{"compound": "Cu(100) with Ga on 1/4 of the lattice sites of the first layer", "method": "r2SCAN+rVV10", "remark": "the added element's arrangement is assumed", "workfunction [eV]": 4.7}
{"compound": "(101) orthorhombic IrSi surface", "space_group": "No. 62", "system": "outer planes as cut: Si/Ir2/Ir2/Si at depths of 0.0/0.2/1.9/2.1 Å, axes: 5.6 × 3.3 × 6.3 Å", "method": "RPBE//rev-vdW-DF2", "remark": "not checked against measurements", "workfunction [eV]": 4.7, "lab value": "IrSi (Pnma): work function = 5.08 eV (photoemission in UHV)"}
{"compound": "(10-11) hexagonal VSi2 surface", "space_group": "No. 180", "system": "outer planes as cut: V/VSi/Si/Si2 at depths of 0.0/0.6/1.1/1.7 Å", "method": "rev-vdW-DF2", "remark": "not checked against measurements", "workfunction [eV]": 4.0, "lab value": "VSi2 (P6222): work function = 3.2 eV (298 K)"}
{"compound": "(10-12) hexagonal NbSi2 surface", "space_group": "No. 181", "system": "outer planes as cut: NbSi/Si/Si/Si at depths of 0.0/0.4/0.8/0.9 Å", "method": "RPBE//rev-vdW-DF2", "remark": "not checked against measurements; the surface reconstructs far from this termination", "workfunction [eV]": 3.9, "lab value": "NbSi2 (P6222): work function = 4.34 eV"}
{"compound": "Ni2Al3", "space_group": "P-3m1", "system": "(01-12) surface, axes: 4.0 × 4.0 × 4.9 Å", "method": "rev-vdW-DF2", "remark": "not checked against measurements", "workfunction [eV]": 4.8}
{"compound": "(110) cubic PdAl surface", "space_group": "No. 198", "system": "outer planes as cut: Al/Al/AlPd/Pd at depths of 0.0/0.4/1.1/1.8 Å", "method": "optB88-vdW//rev-vdW-DF2", "remark": "not checked against measurements", "workfunction [eV]": 4.3}
{"compound": "TaSi2", "space_group": "P6422", "system": "(11-21) surface, outer planes as cut: Si/TaSi/Si/TaSi at depths of 0.0/0.1/1.5/1.6 Å", "method": "r2SCAN+rVV10//rev-vdW-DF2", "remark": "not checked against measurements", "workfunction [eV]": 4.5, "lab value": "TaSi2 (P6222): work function = 4.71 eV (298 K)"}
{"compound": "(101) orthorhombic Ni2Si surface", "space_group": "No. 62", "system": "outer planes as cut: Ni/Ni/Si/Ni at depths of 0.0/0.1/0.3/0.6 Å, axes: 5.0 × 3.7 × 7.0 Å", "method": "RPBE//rev-vdW-DF2", "remark": "not checked against measurements", "workfunction [eV]": 4.5, "lab value": "Ni2Si (Pnma): work function = 4.9 eV"}
{"compound": "Mo(110) with Bi on 1/4 of the lattice sites of the first layer", "method": "RPBE", "remark": "the added element's arrangement is assumed", "workfunction [eV]": 3.9}
{"compound": "(201) orthorhombic TiSi surface", "space_group": "No. 62", "system": "outer planes as cut: TiSi/Ti/Ti/TiSi at depths of 0.0/0.6/0.7/1.3 Å, axes: 6.5 × 3.6 × 5.0 Å", "method": "rev-vdW-DF2", "remark": "not checked against measurements", "workfunction [eV]": 4.2}
{"compound": "(111) orthorhombic RhSi surface", "space_group": "No. 62", "system": "outer planes as cut: Rh/Si/Rh/Si at depths of 0.0/0.8/1.0/1.1 Å, axes: 5.6 × 3.1 × 6.4 Å", "method": "rev-vdW-DF2", "remark": "not checked against measurements", "workfunction [eV]": 4.8}
{"compound": "cubic RuAl", "space_group": "No. 221", "system": "(5 -1 1) facet, unreconstructed, vicinal to Al-ended (100), second lowest-energy edge termination in PBEsol at midway chemical potentials, whose least coordinated atom is Al with 4 neighbours, with 1 more Al atom per period than the crystal and its terraces would have", "method": "r2SCAN+rVV10 on rescaled PBEsol geometries", "remark": "not checked against measurements", "workfunction [eV]": 3.8}